First-principles data

* Sc-Cd compound ScCd2 (P6/mmm, #191): PBEsol elastic Debye temperature 280.6 K
* Ni6SiGa (P4/mmm, #123): r2SCAN+rVV10 volume 10.6 Å³/atom
* strontium scandium niobium oxide Sr2ScNbO6 (R-3, #148), with the lattice vectors of Sr2ScBiO6: r²SCAN (remark: without LO-TO splitting) top optical phonon 769 cm-1
* titanium tantalum silicide Ti2TaSi3 (P2/m, #10): r²SCAN calculated band gap 0.00 eV
* MgSc2SiO6 (R-3, #148): r2SCAN+D3(BJ) lowest optical phonon at the zone centre (negative if imaginary) 212.8 cm⁻¹, mean electronic relative permittivity 3.977, long-wavelength refractive index (mean over directions) 1.994, birefringence (extraordinary less ordinary index) -0.086
* MnP-type PtGe (Pnma): r²SCAN lowest optical phonon at the zone centre (negative if imaginary) 38.27 cm⁻¹
* Hf-W-Al compound Hf2WAl3 (R-3m, #166): HSE06 energy of formation -0.40 eV/atom
* francium rubidium silver arsenide FrRb2Ag3As2 (R-3m, #166): MS0 hole mass (harmonic mean over directions) 0.808 m_e
* aluminum chloride AlCl3 (R-3, #148): CHGNet 0.3.0+D3(BJ) (machine-learned potential) lowest optical phonon at the zone centre (negative if imaginary) 98.14 cm⁻¹
* GaAl2BSb4 (Pmm2, #25): BEEF-vdW lowest optical phonon at the zone centre (negative if imaginary) 40.51 cm⁻¹
* wurtzite-stannite MgCu2SiS4, +1.5% biaxial (001) strain at constant perpendicular cell length: r²SCAN lowest optical phonon at the zone centre (negative if imaginary) 61.91 cm⁻¹, mean electronic relative permittivity 5.963, long-wavelength refractive index (mean over directions) 2.442
* MgYPdAu (F-43m): PET-OMAD-S (machine-learned potential) longitudinal speed of sound in a polycrystal 3.640 km/s, transverse speed of sound in a polycrystal 1.513 km/s, elastic Debye temperature 190.3 K
* ZnSnP2 (P-4m2), -2% biaxial strain in the (001) plane: PBEsol+SOC calculated band gap 0.48 eV; vs experimental value: ZnSnP2 (chalcopyrite, I-42d): band gap = 1.45 eV (300 K, direct, undoped)
* Ca-Zn-In compound CaZnIn (I4/mmm, #139): WC (remark: doubtful: it includes the strain energy of another functional's geometry) energy of formation -0.30 eV/atom
* Ba-Ir-Co compound BaIr2Co (R3m, #160): HISS calculated band gap 0.00 eV
* TiSi3C4 (R3m, #160): PBEsol elastic constant C13 84.37 GPa, elastic constant C33 454.0 GPa, elastic constant C44 32.06 GPa, Poisson's ratio (Hill average) 0.318
* Y-Cu-Ga compound YCuGa5 (P4/mmm, #123): LDA density of states within about 0.2 eV of the Fermi level 0.373 states/eV per atom
* Hf3Ti6CN2 (C2/m, #12): r2SCAN+D3(BJ)-ATM+SOC energy of formation -0.95 eV/atom
* SnZrCl6 (R-3): WC calculated band gap 2.29 eV
* Ti-Ta-Mo compound Ti2TaMo3 (P4mm, #99): PBEsol energy of formation -0.11 eV/atom
* NaAlI4 (I-4): LDA (remark: without LO-TO splitting) top optical phonon 342 cm-1
* Rb2NaAgTiSe4 (C222, #21), under 4 GPa: r2SCAN50 calculated smallest direct gap 4.612 eV
* barium gold zinc arsenide Ba3Au2Zn2As4 (P-3m1, #164), uniaxial strain ε = +1.5% along [1-100]: r2SCAN+D4 volume 26.2 Å³/atom
* CdP2 (Pna21), +2.4% biaxial strain in the (001) plane, other dimensions held: PET-OMat-S (machine-learned potential) (remark: without LO-TO splitting) top optical phonon 430 cm-1; vs experimental value: unstrained CdP2 (P43212): highest zone-centre phonon = 465.7 cm⁻¹ (single crystal, infrared reflectance)
* ordered In0.75Ga0.25Te0.25S0.75 (Pm, #6), (001) biaxial strain, ε = +1.5%: LDA volume 24.1 Å³/atom
* half-Heusler TiPtGe, (001) biaxial strain, ε = +1.6%: AM05 volume 17.6 Å³/atom
* ScInN2 (R3m), -0.75% uniaxial strain along [0001]: vdW-DF-cx volume 15.1 Å³/atom
* Fe-Ni-Cu compound FeNi2Cu (P4/mmm, #123): PBEsol+DMFT largest lasting moment of a d shell in the paramagnet 2.236 μB, largest instantaneous moment of a d shell 2.593 μB
* CsAlSeS (Ama2), +1% uniaxial strain along [001]: r²SCAN volume 36.7 Å³/atom
* Te4AsP3I4 (P3m1, #156): SCAN+rVV10 volume 30.3 Å³/atom
* Sc-Zr-Ru-Ir compound ScZrRuIr (F-43m, #216): PBEsol+DMFT largest lasting moment of a d shell in the paramagnet 0.061 μB, largest instantaneous moment of a d shell 1.452 μB, mass enhancement of the quasiparticles 1.059
* Ti3C2N (P-3m1, #164): GFN1-xTB (tight binding) (remark: without LO-TO splitting) top optical phonon 558 cm-1